First-principles data

formula; symmetry; functional; remark; result; measured
In4AlSb5; R3m; DFT-PBEsol; -; "shear modulus (Hill average) 21.91 GPa; Young's modulus (Hill average) 56.47 GPa; elastic constant C11 77.60 GPa; elastic constant C12 30.17 GPa; elastic constant C13 25.44 GPa; elastic constant C33 83.22 GPa"; -
BaAu4Sb; F-43m; PET-OMat-S (machine-learned potential); -; "shear modulus (Hill average) 10.75 GPa; Young's modulus (Hill average) 30.75 GPa; elastic constant C11 87.77 GPa; elastic constant C12 66.23 GPa; elastic constant C44 10.74 GPa; Poisson's ratio (Hill average) 0.430"; -
CMgY3; Pm-3m, No. 221; DFT-PBEsol; -; "shear modulus (Hill average) 35.01 GPa; Young's modulus (Hill average) 89.86 GPa; elastic constant C11 103.1 GPa; elastic constant C12 52.09 GPa; elastic constant C44 43.29 GPa; Drude plasma energy (mean over directions) 2.324 eV"; -
Ag3Au2Sc2Zn; P-4m2, No. 115; SevenNet-l3i5 (machine-learned potential); -; "shear modulus (Hill average) 21.55 GPa; Young's modulus (Hill average) 60.36 GPa; elastic constant C11 122.0 GPa; elastic constant C12 80.14 GPa; elastic constant C13 96.94 GPa; elastic constant C33 124.3 GPa"; -
Co2CuPtTi2W2; Fmmm, No. 69; SevenNet-l3i5 (machine-learned potential); doubtful: it relaxed to a cell whose proportions differ from the given one's by over 8%; "shear modulus (Hill average) 67.78 GPa; Young's modulus (Hill average) 185.3 GPa; highest zone-centre vibration of the computed cell 261.5 cm⁻¹; energy of mixing from TiWCoPt and TiWCoCu in the Pmmm structure -3.561 meV/atom; Poisson's ratio (Hill average) 0.367; longitudinal speed of sound in a polycrystal 5.060 km/s"; -
Ag2AuNi; R3m, No. 160; EAM (force field); -; "shear modulus (Hill average) 35.43 GPa; Young's modulus (Hill average) 96.85 GPa; elastic constant C11 186.7 GPa; elastic constant C12 100.2 GPa; elastic constant C13 83.43 GPa; elastic constant C33 183.5 GPa"; -
IrLaPt; Imma, No. 74; SevenNet-l3i5 (machine-learned potential); -; "shear modulus (Hill average) 45.63 GPa; Young's modulus (Hill average) 124.6 GPa; Poisson's ratio (Hill average) 0.365; longitudinal speed of sound in a polycrystal 3.818 km/s; transverse speed of sound in a polycrystal 1.758 km/s; elastic Debye temperature 218.2 K"; -
MgTiO3; Cmcm; MACE-MPA-0 (machine-learned potential); -; "shear modulus (Hill average) 57.02 GPa; Young's modulus (Hill average) 154.1 GPa; Poisson's ratio (Hill average) 0.351; longitudinal speed of sound in a polycrystal 7.866 km/s; transverse speed of sound in a polycrystal 3.764 km/s; elastic Debye temperature 586.6 K"; "MgTiO3 (R-3): Debye temperature 687 K (from elastic constants, from the density and sound velocities measured by Liebermann); MgTiO3 (ilmenite structure, R-3): longitudinal speed of sound 8.38 km/s (polycrystal), transverse speed of sound 4.49 km/s (polycrystal)"
MnOs2Sc2Sn; P-3m1, No. 164; MACE-MPA-0 (machine-learned potential); -; "shear modulus (Hill average) 79.51 GPa; Young's modulus (Hill average) 202.1 GPa; elastic constant C11 263.5 GPa; elastic constant C12 87.70 GPa; elastic constant C13 85.83 GPa; elastic constant C33 278.5 GPa"; -
V2MoCo9; P-3m1; SevenNet-l3i5 (machine-learned potential); -; "shear modulus (Hill average) 105.5 GPa; Young's modulus (Hill average) 280.5 GPa; highest zone-centre vibration of the computed cell 309.5 cm⁻¹; energy of mixing from VCo3 and MoCo3 in the Pm-3m structure 0.784 meV/atom; Poisson's ratio (Hill average) 0.329; longitudinal speed of sound in a polycrystal 6.754 km/s"; -
CHf2N3Zr2; Pmm2, No. 25; PET-OMat-S (machine-learned potential); -; "shear modulus (Hill average) 146.8 GPa; Young's modulus (Hill average) 365.4 GPa; Poisson's ratio (Hill average) 0.245; longitudinal speed of sound in a polycrystal 6.540 km/s; transverse speed of sound in a polycrystal 3.801 km/s; elastic Debye temperature 546.5 K"; -
As6BGaIn4; Cm, No. 8; DFT-PBEsol; -; "shear modulus (Hill average) 28.65 GPa; Young's modulus (Hill average) 74.43 GPa; highest zone-centre vibration of the computed cell 574.8 cm⁻¹; Poisson's ratio (Hill average) 0.299; Vickers hardness (empirical estimate) 4.326 GPa; longitudinal speed of sound in a polycrystal 4.223 km/s"; -
CoInIrLu; F-43m, No. 216; SevenNet-l3i5 (machine-learned potential); -; "shear modulus (Hill average) 33.87 GPa; Young's modulus (Hill average) 93.97 GPa; elastic constant C11 170.3 GPa; elastic constant C12 123.0 GPa; elastic constant C44 43.07 GPa; Poisson's ratio (Hill average) 0.387"; -
ordered Cu2ZnSiSe2.5S1.5; P1, No. 1; PET-OMAD-S (machine-learned potential); -; "shear modulus (Hill average) 31.58 GPa; Young's modulus (Hill average) 83.13 GPa; highest zone-centre vibration of the computed cell 470.7 cm⁻¹; energy of mixing from Cu2ZnSiS4 and Cu2ZnSiSe4 in the Pmn21 structure 1.881 meV/atom; Poisson's ratio (Hill average) 0.316; longitudinal speed of sound in a polycrystal 4.862 km/s"; -
RaBaSrSe3; C2/m; PET-MAD-S 1.6 (machine-learned potential); -; "shear modulus (Hill average) 23.49 GPa; Young's modulus (Hill average) 58.37 GPa; highest zone-centre vibration of the computed cell 173.0 cm⁻¹; energy of mixing from RaSr2Se3 and RaBa2Se3 in the P-3m1 structure 9.725 meV/atom; Poisson's ratio (Hill average) 0.242; longitudinal speed of sound in a polycrystal 3.600 km/s"; -
Bi2Sc3; R-3m, No. 166; PET-OMat-S (machine-learned potential); -; "shear modulus (Hill average) 23.35 GPa; Young's modulus (Hill average) 60.53 GPa; elastic constant C11 72.04 GPa; elastic constant C12 33.75 GPa; elastic constant C13 35.97 GPa; elastic constant C33 94.93 GPa"; -
SeSr3Te2; P-3m1, No. 164; MACE-MPA-0 (machine-learned potential); -; "shear modulus (Hill average) 22.14 GPa; Young's modulus (Hill average) 54.81 GPa; elastic constant C11 62.31 GPa; elastic constant C12 18.56 GPa; elastic constant C13 23.62 GPa; elastic constant C33 57.49 GPa"; -
ordered ZnS0.5Se0.25Te0.25; R3m, No. 160; PET-MAD-S 1.6 (machine-learned potential); -; "shear modulus (Hill average) 30.77 GPa; Young's modulus (Hill average) 79.25 GPa; elastic constant C11 108.9 GPa; elastic constant C12 41.20 GPa; elastic constant C13 35.19 GPa; elastic constant C33 119.5 GPa"; -
ordered ZnS0.4Se0.2Te0.4; I-4m2, No. 119; PET-OMat-S+D3(BJ) (machine-learned potential); -; "shear modulus (Hill average) 26.82 GPa; Young's modulus (Hill average) 70.08 GPa; elastic constant C11 106.3 GPa; elastic constant C12 27.87 GPa; elastic constant C13 48.78 GPa; elastic constant C33 79.83 GPa"; -
ordered LiMg0.5Zn0.5H3; R3, No. 146; DFT-PBEsol; -; "shear modulus (Hill average) 30.08 GPa; Young's modulus (Hill average) 73.96 GPa; highest zone-centre vibration of the computed cell 1435 cm⁻¹; Poisson's ratio (Hill average) 0.230; longitudinal speed of sound in a polycrystal 6.405 km/s; transverse speed of sound in a polycrystal 3.795 km/s"; -
As4Ga5In2Sb3; R3m, No. 160; SevenNet-l3i5 (machine-learned potential); -; "shear modulus (Hill average) 20.13 GPa; Young's modulus (Hill average) 52.22 GPa; elastic constant C11 69.84 GPa; elastic constant C12 28.20 GPa; elastic constant C13 27.66 GPa; elastic constant C33 80.48 GPa"; -
AlInS3; R32, No. 155; PET-OMAD-S (machine-learned potential); -; "shear modulus (Hill average) 35.88 GPa; Young's modulus (Hill average) 94.87 GPa; elastic constant C11 146.8 GPa; elastic constant C12 73.39 GPa; elastic constant C13 55.72 GPa; elastic constant C33 139.4 GPa"; -
Ra2YMoO6; Fm-3m; PET-MAD-S 1.6 (machine-learned potential); -; "shear modulus (Hill average) 62.63 GPa; Young's modulus (Hill average) 159.7 GPa; elastic constant C11 226.1 GPa; elastic constant C12 64.53 GPa; elastic constant C44 52.78 GPa; Poisson's ratio (Hill average) 0.275"; -
CsLiSO4; F-43m; SevenNet-l3i5 (machine-learned potential); -; "shear modulus (Hill average) 18.37 GPa; Young's modulus (Hill average) 47.05 GPa; elastic constant C11 54.22 GPa; elastic constant C12 26.43 GPa; elastic constant C44 22.16 GPa; Poisson's ratio (Hill average) 0.280"; -